GFN1-xTB (tight binding) run on Ga6AlP3As4 (No. 160) finished: Voigt–Reuss–Hill shear modulus = 32.93 GPa, VRH-averaged elastic modulus E = 84.00 GPa, elastic stiffness constant C11 = 112.1 GPa, elastic stiffness constant C12 = 41.59 GPa, elastic stiffness constant C13 = 34.02 GPa, elastic stiffness constant C33 = 117.6 GPa
SevenNet-0 (machine-learned potential) run on PbZn2SeTe2 (Cm) finished: Voigt–Reuss–Hill shear modulus = 7.92 GPa, VRH-averaged elastic modulus E = 21.61 GPa, isotropic Poisson ratio (VRH) = 0.364, longitudinal sound velocity vl (polycrystalline) = 2.523 km s⁻¹, transverse wave speed cT in a polycrystalline solid = 1.166 km s⁻¹, elastic Debye temperature θD = 123.2 K
PET-OMat-S (machine-learned potential) run on NbVN2 (Pmm2) finished: Voigt–Reuss–Hill shear modulus = 223.7 GPa, VRH-averaged elastic modulus E = 545.7 GPa, isotropic Poisson ratio (VRH) = 0.220, longitudinal sound velocity vl (polycrystalline) = 9.304 km s⁻¹, transverse wave speed cT in a polycrystalline solid = 5.576 km s⁻¹, elastic Debye temperature θD = 854.8 K
DFT-PBEsol run on cubic SnTe finished: Voigt–Reuss–Hill shear modulus = 31.00 GPa, VRH-averaged elastic modulus E = 76.34 GPa, elastic stiffness constant C11 = 137.9 GPa, elastic stiffness constant C12 = 2.11 GPa, elastic stiffness constant C44 = 17.20 GPa, isotropic Poisson ratio (VRH) = 0.231; vs lab value: shear modulus = 20.8 GPa (isotropic average of measured elastic constants), Young's modulus = 51.2 GPa (ultrasonic pulse echo), C11 = 112.5 GPa (298 K), C12 = 7.5 GPa (298 K), C44 = 11.33 GPa (rock salt, 300 K), Poisson's ratio = 0.267 (isotropic average of measured elastic constants)
MACE-MPA-0 (machine-learned potential) run on K3IBr2 (P-3m1) finished: Voigt–Reuss–Hill shear modulus = 6.27 GPa, VRH-averaged elastic modulus E = 16.06 GPa, elastic stiffness constant C11 = 19.75 GPa, elastic stiffness constant C12 = 7.15 GPa, elastic stiffness constant C13 = 9.32 GPa, elastic stiffness constant C33 = 18.92 GPa
SevenNet-l3i5 (machine-learned potential) run on TaMoN (No. 156) finished: Voigt–Reuss–Hill shear modulus = 70.77 GPa, VRH-averaged elastic modulus E = 195.3 GPa, elastic stiffness constant C11 = 354.2 GPa, elastic stiffness constant C12 = 191.8 GPa, elastic stiffness constant C13 = 238.2 GPa, elastic stiffness constant C33 = 439.0 GPa
PET-OMat-S (machine-learned potential) run on Al6P5As (C222) finished: Voigt–Reuss–Hill shear modulus = 45.76 GPa, VRH-averaged elastic modulus E = 115.3 GPa, isotropic Poisson ratio (VRH) = 0.260, Vickers hardness (empirical model) = 6.909 GPa, longitudinal sound velocity vl (polycrystalline) = 7.443 km s⁻¹, transverse wave speed cT in a polycrystalline solid = 4.240 km s⁻¹
PET-MAD-S 1.6+D3(BJ) (machine-learned potential) run on IrPS (No. 31) finished: Voigt–Reuss–Hill shear modulus = 112.5 GPa, VRH-averaged elastic modulus E = 282.7 GPa, isotropic Poisson ratio (VRH) = 0.256, longitudinal sound velocity vl (polycrystalline) = 6.142 km s⁻¹, transverse wave speed cT in a polycrystalline solid = 3.517 km s⁻¹, elastic Debye temperature θD = 466.2 K
PET-OMat-S (machine-learned potential) run on Pt2Y (No. 227) finished: Voigt–Reuss–Hill shear modulus = 66.79 GPa, VRH-averaged elastic modulus E = 175.2 GPa, elastic stiffness constant C11 = 223.5 GPa, elastic stiffness constant C12 = 121.0 GPa, elastic stiffness constant C44 = 79.76 GPa, isotropic Poisson ratio (VRH) = 0.312
PET-OMat-S (machine-learned potential) run on ordered Ta0.2Nb0.8C (No. 187) finished: Voigt–Reuss–Hill shear modulus = 85.88 GPa, VRH-averaged elastic modulus E = 232.9 GPa, elastic stiffness constant C11 = 417.3 GPa, elastic stiffness constant C12 = 176.7 GPa, elastic stiffness constant C13 = 171.2 GPa, elastic stiffness constant C33 = 572.1 GPa
DFT-PBEsol run on In2GaAs3 (No. 119), on the lattice of In2GaP3 finished: Voigt–Reuss–Hill shear modulus = 29.00 GPa, VRH-averaged elastic modulus E = 79.13 GPa, elastic stiffness constant C11 = 144.9 GPa, elastic stiffness constant C12 = 60.72 GPa, elastic stiffness constant C13 = 84.94 GPa
SevenNet-l3i5 (machine-learned potential) run on ordered AlSb0.25As0.75 (No. 38) finished: Voigt–Reuss–Hill shear modulus = 28.38 GPa, VRH-averaged elastic modulus E = 73.54 GPa
MACE-MPA-0+D3(BJ) (machine-learned potential) run on KRbAu2O4 (Amm2) (remark: doubtful: it relaxed to a cell whose proportions differ from the given one's by over 8%) finished: Voigt–Reuss–Hill shear modulus = 12.27 GPa, VRH-averaged elastic modulus E = 32.76 GPa, isotropic Poisson ratio (VRH) = 0.335, longitudinal sound velocity vl (polycrystalline) = 2.882 km s⁻¹, transverse wave speed cT in a polycrystalline solid = 1.437 km s⁻¹, elastic Debye temperature θD = 175.8 K
PET-OMat-S (machine-learned potential) run on PtSe (No. 131) finished: Voigt–Reuss–Hill shear modulus = 26.46 GPa, VRH-averaged elastic modulus E = 73.15 GPa, elastic stiffness constant C11 = 142.3 GPa, elastic stiffness constant C12 = 48.53 GPa, elastic stiffness constant C13 = 99.58 GPa, elastic stiffness constant C33 = 227.9 GPa
PET-OMAD-S (machine-learned potential) run on Ti4InAl3 (Cmmm) finished: Voigt–Reuss–Hill shear modulus = 62.30 GPa, VRH-averaged elastic modulus E = 157.0 GPa, isotropic Poisson ratio (VRH) = 0.260, longitudinal sound velocity vl (polycrystalline) = 6.269 km s⁻¹, transverse wave speed cT in a polycrystalline solid = 3.569 km s⁻¹, elastic Debye temperature θD = 464.6 K
CHGNet 0.3.0 (machine-learned potential) run on face-centered cubic Pd finished: Voigt–Reuss–Hill shear modulus = 30.65 GPa, VRH-averaged elastic modulus E = 86.48 GPa, elastic stiffness constant C11 = 183.1 GPa, elastic stiffness constant C12 = 150.3 GPa, elastic stiffness constant C44 = 46.64 GPa, isotropic Poisson ratio (VRH) = 0.411; vs lab value: shear modulus = 50 GPa (fcc, 293 K), Young's modulus = 121 GPa (fcc, 293 K, dynamic), C11 = 227.1 GPa (single crystal, 300 K), C12 = 176 GPa (cubic, single crystal), C44 = 71.7 GPa (at room temperature, on a single crystal), Poisson's ratio = 0.39 (296 K, annealed)
PET-OMat-S (machine-learned potential) run on VWO5 (Pmm2) finished: Voigt–Reuss–Hill shear modulus = 70.31 GPa, VRH-averaged elastic modulus E = 183.6 GPa, isotropic Poisson ratio (VRH) = 0.305, longitudinal sound velocity vl (polycrystalline) = 6.696 km s⁻¹, transverse wave speed cT in a polycrystalline solid = 3.545 km s⁻¹, elastic Debye temperature θD = 497.3 K
PET-OMAD-S (machine-learned potential) run on AuAlSTe (No. 160) finished: Voigt–Reuss–Hill shear modulus = 14.13 GPa, VRH-averaged elastic modulus E = 38.78 GPa, elastic stiffness constant C11 = 103.2 GPa, elastic stiffness constant C12 = 67.05 GPa, elastic stiffness constant C13 = 22.55 GPa, elastic stiffness constant C33 = 60.73 GPa
Stillinger-Weber (force field) run on CdZn3S3Se (P3m1) finished: Voigt–Reuss–Hill shear modulus = 36.01 GPa, VRH-averaged elastic modulus E = 93.80 GPa, elastic stiffness constant C11 = 126.8 GPa, elastic stiffness constant C12 = 54.24 GPa, elastic stiffness constant C13 = 52.79 GPa, elastic stiffness constant C33 = 139.8 GPa
DFT-PBE run on ordered HgS0.5Se0.5 (No. 115) (remark: doubtful: the k-mesh, or the interpolation on it, may be too coarse) finished: Voigt–Reuss–Hill shear modulus = 13.38 GPa, VRH-averaged elastic modulus E = 36.60 GPa, elastic stiffness constant C11 = 70.20 GPa, elastic stiffness constant C12 = 27.37 GPa, elastic stiffness constant C13 = 41.00 GPa, elastic stiffness constant C33 = 56.17 GPa
MACE-MPA-0 (machine-learned potential) run on ordered Mg0.5Zn0.5SiO3 (No. 146) finished: Voigt–Reuss–Hill shear modulus = 89.52 GPa, VRH-averaged elastic modulus E = 230.1 GPa, elastic stiffness constant C11 = 392.2 GPa, elastic stiffness constant C12 = 142.0 GPa, elastic stiffness constant C13 = 71.85 GPa, elastic stiffness constant C33 = 288.1 GPa
DFT-PBE run on HfSiC2 (P3m1) finished: Voigt–Reuss–Hill shear modulus = 48.52 GPa, VRH-averaged elastic modulus E = 132.5 GPa, elastic stiffness constant C11 = 284.2 GPa, elastic stiffness constant C12 = 92.63 GPa, elastic stiffness constant C13 = 98.54 GPa
PET-MAD-S 1.6 (machine-learned potential) run on NaSn3 (No. 221) finished: Voigt–Reuss–Hill shear modulus = 16.45 GPa, VRH-averaged elastic modulus E = 43.40 GPa, elastic stiffness constant C11 = 58.27 GPa, elastic stiffness constant C12 = 31.02 GPa, elastic stiffness constant C44 = 18.64 GPa, isotropic Poisson ratio (VRH) = 0.320
DFT-PBEsol run on PbGe4Si7 (No. 8) finished: Voigt–Reuss–Hill shear modulus = 46.26 GPa, VRH-averaged elastic modulus E = 115.3 GPa, isotropic Poisson ratio (VRH) = 0.246, longitudinal sound velocity vl (polycrystalline) = 5.629 km s⁻¹, transverse wave speed cT in a polycrystalline solid = 3.268 km s⁻¹, elastic Debye temperature θD = 384.2 K
MACE-MPA-0 (machine-learned potential) run on HfTiSe4 (P21/m) finished: Voigt–Reuss–Hill shear modulus = 25.32 GPa, VRH-averaged elastic modulus E = 66.15 GPa, isotropic Poisson ratio (VRH) = 0.306, longitudinal sound velocity vl (polycrystalline) = 3.667 km s⁻¹, transverse wave speed cT in a polycrystalline solid = 1.938 km s⁻¹, elastic Debye temperature θD = 229.3 K
rigid-ion Morse (force field) run on ZnO (No. 166), on the lattice of NiO finished: Voigt–Reuss–Hill shear modulus = 107.1 GPa, VRH-averaged elastic modulus E = 266.9 GPa, isotropic Poisson ratio (VRH) = 0.246, longitudinal sound velocity vl (polycrystalline) = 6.577 km s⁻¹, transverse wave speed cT in a polycrystalline solid = 3.817 km s⁻¹, elastic Debye temperature θD = 602.0 K; vs lab value: unstrained ZnO (P63mc): Young's modulus = 125 GPa (polycrystal, 298 K), Poisson's ratio = 0.351 (ceramic, 298 K, 0.5% porosity); unstrained ZnO (wurtzite, P63mc): shear modulus = 46.3 GPa (single crystal, 298 K, Hill average from single-crystal constants, ultrasonic pulse), transverse speed of sound = 2945 m/s, Debye temperature = 419.1 K (298 K, from elastic constants, Hill average of single-crystal elastic constants, ultrasonic pulse); unstrained ZnO (zincite, P63mc): longitudinal speed of sound = 6.4 km/s
MACE-MPA-0 (machine-learned potential) run on Ba2TaRuO6 (No. 123) finished: Voigt–Reuss–Hill shear modulus = 71.39 GPa, VRH-averaged elastic modulus E = 185.8 GPa, elastic stiffness constant C11 = 269.2 GPa, elastic stiffness constant C12 = 107.7 GPa, elastic stiffness constant C13 = 116.0 GPa, elastic stiffness constant C33 = 198.8 GPa
PET-MAD-S 1.6+D3(BJ) (machine-learned potential) run on BaZnSbF (No. 129) finished: Voigt–Reuss–Hill shear modulus = 25.90 GPa, VRH-averaged elastic modulus E = 65.61 GPa, elastic stiffness constant C11 = 99.91 GPa, elastic stiffness constant C12 = 17.43 GPa, elastic stiffness constant C13 = 34.93 GPa, elastic stiffness constant C33 = 55.34 GPa
DFT-PBEsol run on Ta2O4S (No. 12) (remark: doubtful) finished: Voigt–Reuss–Hill shear modulus = 43.24 GPa, VRH-averaged elastic modulus E = 116.7 GPa, isotropic Poisson ratio (VRH) = 0.349, longitudinal sound velocity vl (polycrystalline) = 5.986 km s⁻¹, transverse wave speed cT in a polycrystalline solid = 2.881 km s⁻¹, elastic Debye temperature θD = 350.3 K
SevenNet-l3i5 (machine-learned potential) run on CuTlF4 (No. 166) finished: Voigt–Reuss–Hill shear modulus = 11.79 GPa, VRH-averaged elastic modulus E = 33.35 GPa, elastic stiffness constant C11 = 72.70 GPa, elastic stiffness constant C12 = 51.06 GPa, elastic stiffness constant C13 = 58.87 GPa, elastic stiffness constant C33 = 125.6 GPa
DFT-PBEsol run on TlAlPAs (No. 31) (remark: doubtful) finished: Voigt–Reuss–Hill shear modulus = 28.89 GPa, VRH-averaged elastic modulus E = 75.17 GPa, isotropic Poisson ratio (VRH) = 0.301, longitudinal sound velocity vl (polycrystalline) = 4.229 km s⁻¹, transverse wave speed cT in a polycrystalline solid = 2.258 km s⁻¹, elastic Debye temperature θD = 257.8 K
MACE-MPA-0 (machine-learned potential) run on CoCu (No. 164) finished: Voigt–Reuss–Hill shear modulus = 67.48 GPa, VRH-averaged elastic modulus E = 177.3 GPa, highest Γ-point phonon frequency of the simulation cell = 249.3 cm^-1, total energy with respect to the P63/mmc-ordered phase = -82.02 meV atom⁻¹